When Y2AuCu (space group Amm2) is calculated with PET-MAD-S 1.6 (machine-learned potential) (remark: without LO-TO splitting), the highest zone-center phonon frequency is 161 cm⁻¹.

In the lab, CIN (R3m) at ambient pressure shows a highest zone-centre phonon of 2172 cm⁻¹ (78 K, Raman). We ran vdW-DF2 on CIN (space group No. 160) (at p = 2 GPa) (remark: without LO-TO splitting) and found that its highest zone-center phonon frequency is 2173 cm⁻¹.

When F (space group No. 166) (at p = 4.5 GPa) is calculated with HSE06+D3 (remark: without LO-TO splitting), the highest zone-center phonon frequency is 1112 cm⁻¹.

When α-B (space group No. 166) ((0001) biaxial strain, ε∥ = +2.4%, ε⊥ = 0) is calculated with r2SCAN+D4 (remark: without LO-TO splitting), the highest zone-center phonon frequency is 1164 cm⁻¹.

We ran PBEsol on K3H2Cl (space group No. 164) (remark: without LO-TO splitting) and found that its highest zone-center phonon frequency is 717 cm⁻¹.

When SnPtMo2S8 (space group No. 187) is calculated with rVV10 (remark: without LO-TO splitting), the highest zone-center phonon frequency is 409 cm⁻¹.

We ran PBEsol on Cu2CdSiS2Te2 (space group No. 5) (uniaxially strained by +2% along [001]) (remark: without LO-TO splitting) and found that its highest zone-center phonon frequency is 456 cm⁻¹.

Measurements on PbO2 (P42/mnm) find a highest zone-centre phonon of 653 cm⁻¹ (Raman). We ran PBEsol on PbO2 (space group No. 141) (remark: without LO-TO splitting) and found that its highest zone-center phonon frequency is 603 cm⁻¹.

We ran rVV10 on BiSb3S6 (space group No. 8) (remark: without LO-TO splitting) and found that its highest zone-center phonon frequency is 274 cm⁻¹.

When MgCu2SnTe4 (space group No. 121) is calculated with LDA (remark: without LO-TO splitting), the highest zone-center phonon frequency is 280 cm⁻¹.

We ran r²SCAN on CoNiCuSn2 (space group No. 156) (ε_biax = +2% in the (11-20) plane) (remark: without LO-TO splitting) and found that its highest zone-center phonon frequency is 265 cm⁻¹.

We ran PET-OMAD-S (machine-learned potential) on SrSn4Se5 (space group No. 71) (remark: without LO-TO splitting) and found that its highest zone-center phonon frequency is 181 cm⁻¹.

When RuRhAl (space group No. 63) (using the RuCoAl cell parameters) is calculated with MACE-MPA-0 (machine-learned potential) (remark: without LO-TO splitting), the highest zone-center phonon frequency is 396 cm⁻¹.

Experiment gives unstrained NbC (Fm-3m) a zone-centre TO phonon of 17 THz (zone-centre optical mode, TO and LO not distinguished). We ran PBEsol on B1 NbC (uniaxially strained by +0.75% along [111]) (remark: without LO-TO splitting) and found that its highest zone-center phonon frequency is 538 cm⁻¹.

We ran PET-MAD-S 1.6 (machine-learned potential) on CsInI2 (space group No. 166) (remark: without LO-TO splitting) and found that its highest zone-center phonon frequency is 70 cm⁻¹.

In the lab, unstrained Ge3N4 (Fd-3m) shows a highest zone-centre phonon of 854 cm⁻¹ (polycrystal, Raman). We ran PBEsol on spinel Ge3N4 (uniaxially strained by +3% along [111]) (remark: without LO-TO splitting) and found that its highest zone-center phonon frequency is 799 cm⁻¹.

We ran PBEsol on AgHg2GaS4 (space group No. 121) (remark: without LO-TO splitting) and found that its highest zone-center phonon frequency is 327 cm⁻¹.

When BaInAlTe4 (space group No. 125) is calculated with PBEsol (remark: without LO-TO splitting), the highest zone-center phonon frequency is 312 cm⁻¹.

We ran r²SCAN on ScIrGa2 (space group Cmcm) (at 6 GPa) (remark: without LO-TO splitting) and found that its highest zone-center phonon frequency is 251 cm⁻¹.

When ordered Cd0.2Zn0.8Se0.8Te0.2 (space group No. 44) (at p = 1 GPa) is calculated with MACE-MPA-0+D3(BJ) (machine-learned potential) (remark: without LO-TO splitting), the highest zone-center phonon frequency is 236 cm⁻¹.

We ran r²SCAN on RbTlCuAuI4 (space group No. 5) (uniaxially strained by -1% along [100]) (remark: without LO-TO splitting) and found that its highest zone-center phonon frequency is 240 cm⁻¹.

We ran PET-OMAD-S (machine-learned potential) on ordered BaSe0.5Te0.5 (space group No. 166) (remark: without LO-TO splitting) and found that its highest zone-center phonon frequency is 120 cm⁻¹.

When ordered PbS0.125Se0.75Te0.125 (space group No. 65) is calculated with PET-OMAD-S (machine-learned potential) (remark: without LO-TO splitting), the highest zone-center phonon frequency is 168 cm⁻¹.

We ran r²SCAN on Sc4Al3N7 (space group No. 166) (remark: without LO-TO splitting) and found that its highest zone-center phonon frequency is 761 cm⁻¹.

We ran r²SCAN on BeZnTe2 (space group No. 31) (uniaxially strained by +2.4% along [001]) (remark: without LO-TO splitting) and found that its highest zone-center phonon frequency is 474 cm⁻¹.

We ran PET-OMAD-S (machine-learned potential) on MgZn5Se2Te4 (space group No. 156) (remark: without LO-TO splitting) and found that its highest zone-center phonon frequency is 274 cm⁻¹.

We ran PET-OMat-S (machine-learned potential) on AuGeAs (space group R3m) (remark: without LO-TO splitting) and found that its highest zone-center phonon frequency is 307 cm⁻¹.

We ran rev-vdW-DF2 on B3N2P (space group No. 155) (remark: without LO-TO splitting) and found that its highest zone-center phonon frequency is 1227 cm⁻¹.

We ran SevenNet-l3i5 (machine-learned potential) on Li4HfS4 (space group No. 121) (remark: without LO-TO splitting) and found that its highest zone-center phonon frequency is 433 cm⁻¹.

When Ba2SrGa2 (space group No. 164) is calculated with HSE06 (remark: without LO-TO splitting), the highest zone-center phonon frequency is 124 cm⁻¹.

In the lab, CuInS2 (I-42d) shows a highest zone-centre phonon of 328 cm⁻¹ (infrared spectroscopy). When CuInS2 (space group P3m1) is calculated with PBEsol (remark: without LO-TO splitting), the highest zone-center phonon frequency is 329 cm⁻¹.

We ran PBEsol on Ag3VTe4 (space group No. 215) (ε_biax = -1% in the (110) plane) (remark: without LO-TO splitting) and found that its highest zone-center phonon frequency is 257 cm⁻¹.